Computed values

* A15-type V3Ge, Cr_V, 1/24 substitution: r²SCAN a-axis lattice constant 4.727 angstrom, ⟨dNN⟩ (dopant site, 14-fold coordination) 2.734 angstrom, relative change in volume per atom -0.555 %
* Ti5Ge3 (No. 193), Ru_Ge, 1/12 substitution: HSE density of electronic states g(E) within roughly 0.4 eV on either side of the Fermi level 0.501 states/eV per atom
* Ta2ZnO6 (100) (No. 44), 8.4 Å slab: r2SCAN+rVV10 E_surf 1.46 J/m2
* MgHg3Se2Te2 (Pmm2), P substituting for Se (next to 4 Hg), 1 in 8: PET-OMat-S (machine-learned potential) substitutional energy 0.97 eV
* Cu2SrSiS4 (No. 121), Sb_Si, 1/4 substitution: MS1 (remark: doubtful: it includes the strain energy of another functional's geometry) substitutional energy 3.14 eV
* VTi2Zr2N5 (110) (No. 107), 4.4 Å slab: PET-OMat-S (machine-learned potential) E_surf 1.04 J/m2
* Ga2AgAu2Sc (11-20) (No. 164), 8.9 Å slab: GGA-PBEsol E_surf 1.17 J/m2
* MgO2 (No. 205): PBE0 theoretical widest DOS gap near the Fermi level EF 7.061 eV, theoretical energy separation between the highest filled and lowest empty states 7.061 eV; vs experiment: MgO2 (Pa-3): optical gap = 4.41 eV (nanostructure, UV-Vis absorption)
* ordered GeSe0.5Te0.5 (No. 26), 2D sheet, number of layers: 1: r2SCAN+rVV10 cleaving energy 0.44 J/m2
* FeTaB (10-10) (No. 189), 15.3 Å slab: r²SCAN density of electronic states g(E) within roughly 0.2 eV on either side of the Fermi level 0.468 states/eV per atom, spin polarization near the Fermi level 34.75 %, maximum site-projected spin moment 1.994 μB
* GaCo2Fe (No. 225): HSE density of electronic states g(E) within roughly 0.4 eV on either side of the Fermi level 0.582 states/eV per atom, spin polarization near the Fermi level -56.89 %, maximum site-projected spin moment 3.217 μB
* Rb2CaMgBi2 (P-4m2), neutral Ca-on-Rb antisite, 24-atom cell: r²SCAN mean outward NN displacement Δr around the defect -0.042 angstrom, maximum atomic displacement in the host lattice 0.148 angstrom
* Ag2HPS4 (No. 1), Si_P, 1/4 substitution: r²SCAN substitutional energy -0.51 eV
* Hf5N4 (100) (No. 87), 10.6 Å slab: HSE theoretical electronic band gap 0.00 eV
* Hg3SeTe2 (010) (No. 44), 6.8 Å slab: HSE (remark: doubtful: it includes the strain energy of another functional's geometry) E_surf 0.14 J/m2
* Sr3Ni4Ge4 (I-43m), neutral Ge-on-Ni antisite, 33-atom cell, from the pure elements: HSE (remark: doubtful: it includes the strain energy of another functional's geometry) defect formation enthalpy ΔHf 0.51 eV
* MoNb5 (110) (No. 123), 4.6 Å slab: HISS (remark: doubtful) density of electronic states g(E) within roughly 0.2 eV on either side of the Fermi level 0.884 states/eV per atom
* TiCdTeO6 (11-20) (No. 149), 5.2 Å slab: r2SCAN+D3(BJ)-ATM ionization energy 7.89 eV
* Rh5Pt2 (I4/mmm), (101) surface, 8.0 Å film: HSE theoretical electronic band gap 0.00 eV
* GeBi4Se7 (No. 164), Br_Se (site 1 of 4), 1/21 substitution: PET-OMat-S (machine-learned potential) (remark: doubtful: it includes the strain energy of another functional's geometry) substitutional energy -0.24 eV
* Y2Ag2Mg3 (C2/m): r2SCAN+D3(BJ)-ATM+SOC formation energy -0.25 eV per atom
* Pt2Nb (No. 139): r²SCAN a-axis lattice constant 3.400 angstrom, lattice parameter c 8.424 angstrom, ρ 16.47 g/cm3, mean nearest-neighbour distance 2.749 angstrom, shortest interatomic contact 2.739 angstrom
* AuRh2Mg8 (001) (No. 12), 12.4 Å slab: HSE (remark: doubtful) density of electronic states g(E) within roughly 0.2 eV on either side of the Fermi level 0.286 states/eV per atom
* Zn7Ir3 (100) (No. 12), 13.3 Å slab: HSE density of electronic states g(E) within roughly 0.2 eV on either side of the Fermi level 0.236 states/eV per atom